| formula | symmetry | experiment | theory | result |
|---|---|---|---|---|
| sodium magnesium antimonide NaMgSb | No. 129 | volume = 27.57 Å³/atom (diffraction) | rev-vdW-DF2 | atomic volume 27.3 Å³/atom |
| lithium palladium selenide Li2PdSe2 | No. 36 | - | r²SCAN+rVV10 | density ρ 5.06 g/cm3; energy of cohesion 3.54 eV per atom |
| calcium indium nitride CaIn2N2 | No. 194 | - | r2SCAN | modulus of elasticity in shear 69 GPa; modulus of elasticity 170 GPa |
| Li-Au-In compound Li2AuIn2 | No. 141 | - | r2SCAN | E_form -0.41 eV per atom |